{"compound": "hafnium molybdenum aluminum arsenide (Hf3Mo3AlAs2)", "space_group": "P-62m", "method": "r2SCAN", "remark": "the magnetic order is undecided", "maximum on-site magnetic moment [μB]": 0.35, "magnetic polarization J [T]": 0.00, "modulus of the electron spin polarization P(E_F) [%]": 0.0, "lowest energy among non-FM spin configurations, referenced to FM [meV per magnetic atom]": -0.8}
{"compound": "Sc2NH", "space_group": "P3m1", "method": "r2SCAN", "maximum on-site magnetic moment [μB]": 0.13, "magnetic polarization J [T]": 0.16, "modulus of the electron spin polarization P(E_F) [%]": 12, "lowest energy among non-FM spin configurations, referenced to FM [meV per magnetic atom]": 108.3}
{"compound": "SrYSi2", "space_group": "Amm2", "method": "r2SCAN", "maximum on-site magnetic moment [μB]": 0.07, "magnetic polarization J [T]": 0.04, "modulus of the electron spin polarization P(E_F) [%]": 14, "lowest energy among non-FM spin configurations, referenced to FM [meV per magnetic atom]": 4}
{"compound": "Y2C", "space_group": "Fd-3m", "method": "r2SCAN+rVV10", "maximum on-site magnetic moment [μB]": 0.04, "magnetic polarization J [T]": 0.08, "modulus of the electron spin polarization P(E_F) [%]": 12}
{"compound": "Sc-Nb-Al compound ScNb2Al", "space_group": "Fm-3m", "method": "r2SCAN+rVV10", "maximum on-site magnetic moment [μB]": 1.13, "magnetic polarization J [T]": 0.00, "modulus of the electron spin polarization P(E_F) [%]": 0.0, "lowest energy among non-FM spin configurations, referenced to FM [meV per magnetic atom]": -70}
{"compound": "Ti-Be compound TiBe", "space_group": "Cmcm", "method": "r2SCAN", "maximum on-site magnetic moment [μB]": 0.40, "magnetic polarization J [T]": 0.28, "modulus of the electron spin polarization P(E_F) [%]": 2, "lowest energy among non-FM spin configurations, referenced to FM [meV per magnetic atom]": 5.3}
{"compound": "isoferroplatinum (FePt3)", "method": "r2SCAN", "maximum on-site magnetic moment [μB]": 3.61, "magnetic polarization J [T]": 0.00, "modulus of the electron spin polarization P(E_F) [%]": 0.0, "lowest energy among non-FM spin configurations, referenced to FM [meV per magnetic atom]": -36, "measured": "ordered moment = 3.3 μB (for Fe); Fe0.25Pt0.75 (alloy, Fm-3m): saturation moment per atom = 0.94 μB (4.2 K, magnetization)"}
{"compound": "mercury tantalum sulfide (HgTa2S4)", "space_group": "R-3m", "method": "r2SCAN", "remark": "the magnetic order is undecided", "maximum on-site magnetic moment [μB]": 0.21, "magnetic polarization J [T]": 0.08, "modulus of the electron spin polarization P(E_F) [%]": 0.0, "lowest energy among non-FM spin configurations, referenced to FM [meV per magnetic atom]": 1}
{"compound": "lithium chromium fluoride (Li9Cr2F15)", "space_group": "P-1", "method": "r2SCAN+U", "remark": "the magnetic order is undecided", "maximum on-site magnetic moment [μB]": 2.41, "magnetic polarization J [T]": 0.29, "lowest energy among non-FM spin configurations, referenced to FM [meV per magnetic atom]": 0.0}
{"compound": "potassium titanium oxide (KTiO2)", "space_group": "R-3m", "method": "r2SCAN+rVV10", "maximum on-site magnetic moment [μB]": 0.66, "magnetic polarization J [T]": 0.00, "modulus of the electron spin polarization P(E_F) [%]": 0.0, "lowest energy among non-FM spin configurations, referenced to FM [meV per magnetic atom]": -4}
{"compound": "VRuAs", "space_group": "P-62m", "method": "r2SCAN", "maximum on-site magnetic moment [μB]": 1.95, "magnetic polarization J [T]": 0.00, "modulus of the electron spin polarization P(E_F) [%]": 0.0, "lowest energy among non-FM spin configurations, referenced to FM [meV per magnetic atom]": -53}
{"compound": "vanadium chromium silicide (VCrSi4)", "space_group": "F222", "method": "r2SCAN", "maximum on-site magnetic moment [μB]": 0.92, "magnetic polarization J [T]": 0.16, "modulus of the electron spin polarization P(E_F) [%]": 100, "lowest energy among non-FM spin configurations, referenced to FM [meV per magnetic atom]": 41}
{"compound": "LiMnP", "space_group": "P4/nmm", "method": "r2SCAN+rVV10", "maximum on-site magnetic moment [μB]": 3.80, "magnetic polarization J [T]": 0.00, "lowest energy among non-FM spin configurations, referenced to FM [meV per magnetic atom]": -540}
{"compound": "strontium tantalum technetium oxide (Sr2TaTcO6)", "space_group": "Fm-3m", "method": "PBEsol", "maximum on-site magnetic moment [μB]": 1.11, "magnetic polarization J [T]": 0.19, "modulus of the electron spin polarization P(E_F) [%]": 97, "lowest energy among non-FM spin configurations, referenced to FM [meV per magnetic atom]": 41}
{"compound": "lithium manganese iron oxide (LiMn2FeO6)", "space_group": "R3", "method": "r2SCAN+U", "maximum on-site magnetic moment [μB]": 3.90, "magnetic polarization J [T]": 0.12, "lowest energy among non-FM spin configurations, referenced to FM [meV per magnetic atom]": -75}
{"compound": "Zr-Al compound Zr3Al2", "space_group": "P42/mnm", "method": "r2SCAN", "remark": "the magnetic order is undecided", "maximum on-site magnetic moment [μB]": 0.09, "magnetic polarization J [T]": 0.03, "modulus of the electron spin polarization P(E_F) [%]": 6, "lowest energy among non-FM spin configurations, referenced to FM [meV per magnetic atom]": 1}
{"compound": "Tc-Be-Ga compound TcBeGa2", "space_group": "I4/mmm", "method": "r2SCAN", "maximum on-site magnetic moment [μB]": 0.73, "magnetic polarization J [T]": 0.00, "modulus of the electron spin polarization P(E_F) [%]": 0.0, "lowest energy among non-FM spin configurations, referenced to FM [meV per magnetic atom]": -8}
{"compound": "sodium gold nitride (Na3AuN4)", "space_group": "P-3m1", "method": "r2SCAN", "remark": "the magnetic order is undecided", "maximum on-site magnetic moment [μB]": 0.05, "magnetic polarization J [T]": 0.07, "modulus of the electron spin polarization P(E_F) [%]": 20, "lowest energy among non-FM spin configurations, referenced to FM [meV per magnetic atom]": 0.0}
{"compound": "barium bismuth antimonide (BaBi4Sb3)", "space_group": "Pm-3m", "method": "r2SCAN", "remark": "the magnetic order is undecided", "maximum on-site magnetic moment [μB]": 0.24, "magnetic polarization J [T]": 0.04, "modulus of the electron spin polarization P(E_F) [%]": 66, "lowest energy among non-FM spin configurations, referenced to FM [meV per magnetic atom]": 3}
{"compound": "titanium chromium silicide (TiCrSi4)", "space_group": "F222", "method": "r2SCAN", "maximum on-site magnetic moment [μB]": 1.33, "magnetic polarization J [T]": 0.00, "modulus of the electron spin polarization P(E_F) [%]": 0.0, "lowest energy among non-FM spin configurations, referenced to FM [meV per magnetic atom]": -12.9}
{"compound": "Nb-Co-Be compound Nb4CoBe", "space_group": "F-43m", "method": "r2SCAN", "maximum on-site magnetic moment [μB]": 1.17, "magnetic polarization J [T]": 0.17, "modulus of the electron spin polarization P(E_F) [%]": 5, "lowest energy among non-FM spin configurations, referenced to FM [meV per magnetic atom]": 5}
{"compound": "Na2CrH2F8", "space_group": "C2/m", "method": "r2SCAN+U", "remark": "the magnetic order is undecided", "maximum on-site magnetic moment [μB]": 1.63, "magnetic polarization J [T]": 0.17, "lowest energy among non-FM spin configurations, referenced to FM [meV per magnetic atom]": 0.0}
{"compound": "Heusler Au2MnIn", "method": "r2SCAN", "remark": "the magnetic order is undecided", "maximum on-site magnetic moment [μB]": 4.26, "magnetic polarization J [T]": 0.70, "modulus of the electron spin polarization P(E_F) [%]": 31, "lowest energy among non-FM spin configurations, referenced to FM [meV per magnetic atom]": 3}
{"compound": "zinc manganese oxide (ZnMn2O3)", "space_group": "Imm2", "method": "r2SCAN+U", "maximum on-site magnetic moment [μB]": 3.99, "magnetic polarization J [T]": 0.00, "lowest energy among non-FM spin configurations, referenced to FM [meV per magnetic atom]": -125}